First-principles data

- Ba2LaSF5 [P4/nmm]: r2SCAN E_form -3.9 eV atom⁻¹
- BaClF₄H₆N₃Zn₃ [P1, no. 1]: r2SCAN STH level depth 3.16 eV, hole self-trapping energy 0.98 eV
- Ge₂SSeSn₂Te₂ (013) surface [Pmc2₁, no. 26]: r²SCAN+rVV10 (remark: may be polar) surface energy γ 0.4 J m-2
- CsTi6Ru8Os8Al8As2 [P4/mmm]: r2SCAN bulk modulus 119 GPa
- rhombohedral perovskite GaLaO₃, element: O, temperature: 1200, vacancies: 2: PET-MAD corrected by r²SCAN+U, by classical dynamics base-10 logarithm of the oxygen tracer diffusivity D* (or its upper bound) at 1200 K and 2% vacancies on the O sublattice, by MD using a DFT-corrected machine-learning potential -6.12 cm²/s, log O-ion conductivity (or upper bound) at 1200 K with 2% O vacancies -0.55 log₁₀ of S/cm, Arrhenius barrier E_act for O diffusion at a vacancy fraction of 2% on O sites, by MD with a DFT-corrected force field 0.43 eV
- As₂Te₃ [P3̄c1, no. 165]: r²SCAN+rVV10 bulk modulus 30 GPa; vs experimental value: As2Te3 (C2/m): bulk modulus 24 GPa (powder, high-pressure X-ray diffraction)
- Ce₈O₂₀Pt₂Zr [Cmmm, no. 65]: r2SCAN magnetic moment per atom 0.0 μB per atom
- Ni₄O₈Sr [R3̄m, no. 166]: r²SCAN+U+rVV10 density 4.55 g/cm3, ΔE vs. competing phases 63 meV/atom
- N₆TaTi₄ [C2/m, no. 12]: r2SCAN mean atomic volume 10 A^3/atom
- RbLi11TaSb3S16 [P-1]: r²SCAN+rVV10 mean atomic volume 23 A^3/atom
- HgLi₆O₆Sr₂ [R3̄, no. 148]: PBEsol magnetic moment per atom 0.0 μB per atom
- S₄TiTl₄ [P2₁/c, no. 14]: HSE06 computed bandgap 2.9 eV
- normal spinel Mg₂O₄Ti: PBEsol shear modulus 82 GPa, elastic modulus 211 GPa
- O₅SbV [P4₁2₁2, no. 92]: r²SCAN+U magnetic moment per atom 0.0 μB per atom
- C₇Pt₂Ta₈ [R3̄m, no. 166]: r2SCAN density 15.41 g/cm3, ΔE vs. competing phases 60 meV/atom, cohesive energy 8.20 eV atom⁻¹, Fermi-level density of states 0.36 per eV per atom
- CuO₄Re (001) surface [I4₁/a, no. 88]: r²SCAN+U+rVV10 surface energy γ 0.2 J m-2